First-principles data

With HSEsol, we obtain for cesium monoantimonide (#152) a volume of 48.4 Å³/atom. Experiment gives CsSb (P212121) a volume of 46.16 Å³/atom (diffraction). Calculations on K₂NaSbS₃ (#9) with r2SCAN yield a volume of 28.1 Å³/atom. With PBE, we obtain for H₅B₇O₈ (#5) a volume of 21.3 Å³/atom. With r2SCAN+rVV10, we obtain for Cs₅S₂Cl (#140) a volume of 38.5 Å³/atom. Calculations on Ra3IBr5 (Imm2) with r2SCAN+rVV10 yield a volume of 41.9 Å³/atom. Calculations on sodium selenate (#70) with r2SCAN yield a volume of 13.8 Å³/atom. When Na2SeO4 (Fddd) is measured, the volume is 13.94 Å³/atom (diffraction). Calculations on Cu₃TaTe₃S (#160) with r2SCAN yield a volume of 25.1 Å³/atom. With r2SCAN, we obtain for NaCl-type sodium hydride a volume of 13.8 Å³/atom. As measured, NaH (Fm-3m) has a volume of 14.53 Å³/atom (diffraction).